rhombohedral BiFeO3: theory against experiment

Lattice constant a
- calculated, r2SCAN0: 5.56 Å
- calculated, GGA-PBE: 5.619 Å
- calculated, HSEsol: 5.526 Å
- calculated, GGA-PBEsol: 5.545 Å
- calculated, r2SCAN meta-GGA: 5.575 Å
- calculated, DFT-LDA: 5.482 Å
- calculated, HSE06 hybrid DFT: 5.577 Å
- calculated, PBE+U: 5.619 Å
- calculated, r2SCANh: 5.568 Å
- calculated, PBE0: 5.578 Å
- calculated, r2SCAN+D3: 5.561 Å
- calculated, vdW-DF2: 5.731 Å
- calculated, RPBE: 5.682 Å
- calculated, revPBE: 5.664 Å
- lab: 5.58 Å (295 K, diffraction)
- lab: 5.581 Å (rhombohedral perovskite, powder, calcined at 800 C, multiphase sample, XRD Rietveld)

Static dielectric constant
- calculated, r2SCAN+U, with HSE06's ε∞: 42.3
- calculated, r2SCAN, with HSE06's ε∞: 43.3
- calculated, r2SCAN+U+rVV10, with HSE06's ε∞: 44.3
- calculated, PBE+U: 45.3
- calculated, PBEsol+U: 44.8
- calculated, HSE06 hybrid DFT: 37.4
- lab: 100 (approximate value, epsilon33)
- lab: 40 (300 K, at 9.4 GHz)
- lab: 42 (rhombohedrally distorted perovskite, single crystal, 80 K, millimetre-wave transmission spectroscopy)

Bulk modulus
- calculated, GGA-PBEsol: 115 GPa
- calculated, optB88-vdW, Reuss's bound, as under hydrostatic pressure: 105 GPa
- calculated, revTPSS: 118 GPa
- calculated, r2SCAN+D4: 116 GPa
- calculated, r2SCANh, Reuss's bound, as under hydrostatic pressure: 102 GPa
- calculated, HSE06 hybrid DFT: 96 GPa
- calculated, AM05, Reuss's bound, as under hydrostatic pressure: 99.6 GPa
- calculated, optB86b-vdW: 115 GPa
- calculated, r2SCAN meta-GGA: 109 GPa
- calculated, DFT-LDA: 124 GPa
- calculated, HSE06, Reuss's bound, as under hydrostatic pressure: 91.6 GPa
- calculated, PBE0: 96.6 GPa
- calculated, PBE0, Reuss's bound, as under hydrostatic pressure: 91.4 GPa
- calculated, PBE+U: 99.2 GPa
- lab: 100 GPa (powder, synchrotron XRD in a diamond anvil cell at room temperature)

C44
- calculated, GGA-PBEsol: 35.7 GPa
- calculated, GGA-PBE: 25.8 GPa
- calculated, revPBE+D3: 36.6 GPa
- calculated, r2SCAN0: 33.8 GPa
- calculated, vdW-DF3-opt2: 36.4 GPa
- calculated, PBE0: 28.1 GPa
- calculated, DFT-LDA: 40.3 GPa
- calculated, HSE06 hybrid DFT: 28.5 GPa
- calculated, AM05: 32.7 GPa
- calculated, optB86b-vdW: 36.9 GPa
- calculated, r2SCAN+D4: 36.2 GPa
- calculated, r2SCAN+U: 39 GPa
- calculated, PBEsol+U: 44.5 GPa
- calculated, r2SCAN meta-GGA: 32.7 GPa
- lab: 40 GPa (by acoustic pump-probe spectroscopy, on a single crystal)

Lattice constant c
- calculated, RPBE: 14.37 Å
- calculated, AM05: 13.73 Å
- calculated, PBE0: 13.97 Å
- calculated, r2SCANh: 13.87 Å
- calculated, r2SCAN+D3: 13.77 Å
- calculated, revPBE: 14.28 Å
- calculated, optB88-vdW: 13.83 Å
- calculated, r2SCAN meta-GGA: 13.85 Å
- calculated, HSE06 hybrid DFT: 13.98 Å
- calculated, GGA-PBE: 14.02 Å
- calculated, rev-vdW-DF2: 13.76 Å
- calculated, r2SCAN+U: 13.91 Å
- calculated, DFT-LDA: 13.35 Å
- calculated, GGA-PBEsol: 13.63 Å
- lab: 13.869 Å (rhombohedrally distorted perovskite, hexagonal setting, X-ray diffraction)
- lab: 13.857 Å (powder X-ray diffraction)

C11
- calculated, rVV10: 209 GPa
- calculated, r2SCAN+rVV10: 238 GPa
- calculated, DFT-LDA: 236 GPa
- calculated, vdW-DF3-opt2: 219 GPa
- calculated, HSEsol: 243 GPa
- calculated, LAK: 204 GPa
- calculated, optB86b-vdW: 220 GPa
- calculated, r2SCAN meta-GGA: 223 GPa
- calculated, GGA-PBE: 193 GPa
- calculated, PBEsol+U: 234 GPa
- calculated, PBE0: 218 GPa
- calculated, GGA-PBEsol: 222 GPa
- calculated, HSE06 hybrid DFT: 217 GPa
- calculated, BEEF-vdW: 188 GPa
- lab: 215 GPa (by acoustic pump-probe spectroscopy, on a single crystal)

Magnon bandwidth
- calculated, r2SCAN meta-GGA: 105 meV
- calculated, r2SCAN+U fit to orders: 82 meV
- lab: 72.5 meV (highest magnon energy, at 5 K, by inelastic neutron scattering, on co-aligned single crystals)

Volume
- calculated, PBE0: 12.55 Å³/atom
- calculated, RPBE: 13.39 Å³/atom
- calculated, vdW-DF3-opt2: 12.32 Å³/atom
- calculated, GGA-PBEsol: 12.11 Å³/atom
- calculated, HSE06 hybrid DFT: 12.55 Å³/atom
- calculated, DFT-LDA: 11.58 Å³/atom
- calculated, revPBE+D3: 12.43 Å³/atom
- calculated, HSE06+D3: 12.12 Å³/atom
- calculated, optB86b-vdW: 12.34 Å³/atom
- calculated, r2SCAN meta-GGA: 12.45 Å³/atom
- calculated, BLYP: 13.6 Å³/atom
- calculated, GGA-PBE: 12.78 Å³/atom
- calculated, SevenNet-0 (machine-learned potential): 12.93 Å³/atom
- calculated, WC: 12.12 Å³/atom
- lab: 12.47 Å³/atom (295 K, diffraction)
- lab: 12.46 Å³/atom (298 K, diffraction)
- lab: 12.40 Å³/atom (10 K, diffraction)
- lab: 12.36 Å³/atom (296 K, diffraction)

Highest zone-center phonon (calculated without LO-TO splitting)
- calculated, HSE06 hybrid DFT: 674.6 cm⁻¹
- calculated, PBE+U: 595 cm⁻¹
- calculated, GGA-PBE: 546.2 cm⁻¹
- calculated, r2SCAN+U+rVV10: 663 cm⁻¹
- calculated, MACE-MPA-0 (machine-learned potential): 557.5 cm⁻¹
- calculated, r2SCAN meta-GGA: 629.8 cm⁻¹
- calculated, r2SCAN+U: 654 cm⁻¹
- calculated, PET-OMat-S (machine-learned potential): 620.2 cm⁻¹
- calculated, PBEsol+U: 620 cm⁻¹
- calculated, GGA-PBEsol: 562.5 cm⁻¹
- calculated, PBEsol0: 692.8 cm⁻¹
- calculated, SevenNet-l3i5 (machine-learned potential): 596.6 cm⁻¹
- lab: 598.84 cm⁻¹ (R3c, E mode, highest Raman-active mode)
- lab: 525 cm⁻¹ (rhombohedral R3c, bulk sample, E mode, Raman spectroscopy)

Pressure slope of the gap
- calculated, r2SCAN+U: -10.7 meV/GPa
- lab: -58 meV/GPa (rhombohedral, single crystal, below 3.4 GPa, optical absorption under pressure)